PbCu₂O₂ (C2/c) by DFT-PBE → length of lattice vector a 8.249 Å, lattice parameter b 8.473 Å, cell length c 6.089 Å, angle between the a and c axes 132.16 degrees [observed: a = 8.223, b = 8.289, c = 6.015 Å (diffraction, on the paper's own axes)]
K₂FeGe₃Se₈ (P2₁) by HSEsol → length of lattice vector a 7.422 Å, lattice parameter b 12.458 Å, cell length c 17.571 Å, angle between the a and c axes 97.23 degrees
antimony selenoiodide (Pnma) by PBE0 → length of lattice vector a 9.106 Å, lattice parameter b 4.155 Å, cell length c 10.963 Å [observed: a = 8.698, b = 4.127, c = 10.412 Å (diffraction, on the paper's own axes)]
Cs2TeI6 (Fm-3m) by RPBE → length of lattice vector a 12.774 Å [observed: a = 11.7 Å]
thallium gallium telluride (I4/mcm) by revPBE+D3 → length of lattice vector a 8.319 Å, cell length c 6.789 Å [observed: a = 8.429 Å]
spessartine (Mn₃Al₂Si₃O₁₂) by DFT-HSE06 → length of lattice vector a 11.613 Å [observed: a = 11.6 Å (spessartite (garnet, S1_4))]
OsAl2 (I4/mmm) by rev-vdW-DF2 → length of lattice vector a 3.174 Å, cell length c 8.307 Å [observed: a = 3.162, c = 8.302 Å (MoSi2 type)]
monoclinic lanthanum phosphate by DFT-PBE → length of lattice vector a 6.540 Å, lattice parameter b 7.158 Å, cell length c 8.334 Å, angle between the a and c axes 125.91 degrees [observed: a = 6.839, b = 7.075, c = 6.508 Å (monazite, P21/n setting, powder XRD, on the paper's own axes)]
In (I4/mmm) by DFT-r2SCAN → length of lattice vector a 3.286 Å, cell length c 4.871 Å [observed: a = 3.253, c = 4.947 Å (In type, tI2, 298 K)]
bismuth zinc oxyborate (Pba2) by vdW-DF-cx → length of lattice vector a 10.813 Å, lattice parameter b 10.948 Å, cell length c 4.908 Å [observed: a = 10.823, b = 11.016, c = 4.884 Å (293 K, diffraction, on the paper's own axes)]
KClO4 (Pnma) by PBE+D3 → length of lattice vector a 8.866 Å, lattice parameter b 5.698 Å, cell length c 7.296 Å [observed: a = 8.82 Å (oP24, on the paper's own axes)]
orthorhombic sodium tetrafluoroborate by PBE+D3 → length of lattice vector a 6.856 Å, lattice parameter b 6.237 Å, cell length c 6.863 Å [observed: a = 6.842, b = 6.272, c = 6.795 Å (293 K, synchrotron powder XRD, on the paper's own axes)]
Bi₂I₄O₁₃ (P2₁2₁2₁) by BEEF-vdW → length of lattice vector a 5.977 Å, lattice parameter b 12.611 Å, cell length c 17.330 Å [observed: a = 5.683, b = 12.394, c = 16.849 Å (163 K, diffraction, on the paper's own axes)]
rocksalt yttrium antimonide by vdW-DF3-opt2 → length of lattice vector a 6.157 Å [observed: a = 6.165 Å (NaCl type)]
RbC8 (Fddd) by vdW-DF-cx → length of lattice vector a 4.970 Å, lattice parameter b 8.608 Å, cell length c 22.229 Å [observed: a = 4.94, c = 22.73 Å (KC8 type, on the paper's own axes)]
barium pentatitanate (P2₁/c) by revPBE → length of lattice vector a 7.677 Å, lattice parameter b 14.344 Å, cell length c 10.109 Å, angle between the a and c axes 130.30 degrees
cubic iron germanide by rev-vdW-DF2 → length of lattice vector a 4.635 Å [observed: a = 4.701 Å (cubic B20, 290 K)]
rutile tin dioxide by PBE0 → length of lattice vector a 4.753 Å, cell length c 3.189 Å [observed: a = 4.72, c = 3.18 Å (powder, room-temperature XRD)]
orthorhombic perovskite terbium orthoferrite by PBE0 → length of lattice vector a 5.594 Å, lattice parameter b 7.622 Å, cell length c 5.292 Å [observed: a = 5.33, b = 5.6, c = 7.65 Å (orthorhombic perovskite, single crystal, 300 K, Pbnm setting, x-ray diffraction, on the paper's own axes)]
Mg₂Cu (Fddd) by rev-vdW-DF2 → length of lattice vector a 5.250 Å, lattice parameter b 8.995 Å, cell length c 18.245 Å [observed: a = 5.29, c = 18.33 Å (on the paper's own axes)]
B2 ScRu (Pm-3m) by DFT-HSE06 → length of lattice vector a 3.186 Å [observed: a = 3.203 Å (experimental lattice constant quoted from earlier work)]
A15 Mo3Ga (Pm-3n) by DFT-r2SCAN → length of lattice vector a 4.947 Å [observed: a = 4.943 Å (β-W type)]
alpha-aluminum oxyhydroxide by r2SCAN+D3 → length of lattice vector a 9.387 Å, lattice parameter b 2.834 Å, cell length c 4.375 Å [observed: a = 9.425, b = 2.845, c = 4.401 Å (diffraction, on the paper's own axes)]
CsTmCdTe3 (Cmcm) by rVV10 → length of lattice vector a 4.519 Å, lattice parameter b 16.717 Å, cell length c 11.852 Å [observed: a = 4.457, b = 16.824, c = 11.696 Å (293 K, diffraction, on the paper's own axes)]
ytterbium(II) chloride (Pbca) by revPBE → length of lattice vector a 6.869 Å, lattice parameter b 13.532 Å, cell length c 7.065 Å [observed: a = 6.7, b = 13.18, c = 6.96 Å (diffraction, on the paper's own axes)]
portlandite (calcium hydroxide) by optB88-vdW → length of lattice vector a 3.583 Å, cell length c 4.823 Å [observed: a = 3.584, c = 4.896 Å (CdI2 type)]
fluorite-type strontium chloride (Fm-3m) by rev-vdW-DF2 → length of lattice vector a 6.959 Å [observed: a = 6.98 Å (C1 (fluorite or antifluorite type))]
B-type samarium oxide by revPBE → length of lattice vector a 14.535 Å, lattice parameter b 3.643 Å, cell length c 8.971 Å, angle between the a and c axes 100.48 degrees [observed: a = 14.16, b = 3.621, c = 8.84 Å (powder X-ray diffraction, on the paper's own axes)]
Pt2Si (I4/mmm) by optB88-vdW → length of lattice vector a 3.973 Å, cell length c 6.045 Å [observed: a = 3.948, c = 5.963 Å (diffraction)]
V2GeC (P63/mmc) by RPBE → length of lattice vector a 3.023 Å, cell length c 12.306 Å [observed: a = 3, c = 12.25 Å (MAX phase)]
CuV2S4 (Fd-3m) by vdW-DF2 → length of lattice vector a 10.165 Å [observed: a = 9.824 Å (spinel)]
rhombohedral cesium germanium chloride by PBE+D3 → length of lattice vector a 7.583 Å, cell length c 9.400 Å